crystal & space group & case & theory & remark & highest optical phonon frequency at Γ [cm-1] & measured \\
\hline
tetragonal LaLiOS & P4/nmm & - & PET-MAD-S 1.6 (machine-learned potential) & without LO-TO splitting & 513 & - \\
hexagonal AlC$_2$Nb & P6$_3$mc & lattice fixed to that of GaNbC$_2$ & DFT (PBEsol) & doubtful; without LO-TO splitting & 776 & - \\
orthorhombic MgO$_2$Zn & Pmn2$_1$ & -3% strain applied along the [010] axis & rigid-ion Morse (force field) & without LO-TO splitting & 653 & - \\
cuprite cuprous oxide & - & +1.5% strain applied along the [001] axis & rigid-ion Morse (force field) & without LO-TO splitting & 716 & unstrained Cu2O (cuprite, Pn-3m): highest zone-centre phonon 605 cm⁻¹ (single crystal, infrared reflectance with Kramers-Kronig transformation) \\
sudovikovite (platinum diselenide) & - & - & rev-vdW-DF2 & without LO-TO splitting & 213 & - \\
TiPtSi & Pnma & -4.5% biaxial strain in the (001) plane & DFT (r2SCAN) & without LO-TO splitting & 473 & - \\
rhombohedral SeSn$_2$Te & R-3m & P = 3 GPa & DFT (PBEsol) & without LO-TO splitting & 136 & - \\
zinc-blende ZnSe & F-43m & +3% biaxial strain in the (001) plane, other dimensions held & DFT (PBE) & without LO-TO splitting & 181 & unstrained ZnSe (zinc blende, F-43m): highest zone-centre phonon 205 cm⁻¹ (powder, 300 K, Raman scattering) \\
hexagonal CNa$_6$Se & P-6m2 & - & MACE-MPA-0 (machine-learned potential) & without LO-TO splitting & 313 & - \\
orthorhombic BC$_2$N & P222$_1$ & +2% strain along the [001] axis, no transverse cell relaxation & DFT (PBEsol) & without LO-TO splitting & 1219 & - \\
Sn2Pb3CGe4 & Imm2 & - & PET-OMAD-S (machine-learned potential) & without LO-TO splitting & 399 & - \\
BaSrTiZrO6 & F-43m & - & MACE-MPA-0 (machine-learned potential) & without LO-TO splitting & 773 & - \\
ZnCl2 & R-3m & - & DFT (LDA) & without LO-TO splitting & 270 & - \\
rhombohedral Al$_2$NP & R3m & -1.5% isotropic strain within the (0001) plane & DFT (PBEsol) & without LO-TO splitting & 646 & - \\
tetragonal C$_2$TiZr & P4/mmm & - & PET-MAD-S 1.6 (machine-learned potential) & without LO-TO splitting & 631 & - \\
trigonal As$_2$CoNi & P-3m1 & -0.8% strain applied along the [11-20] axis & DFT (PBE) & without LO-TO splitting & 284 & - \\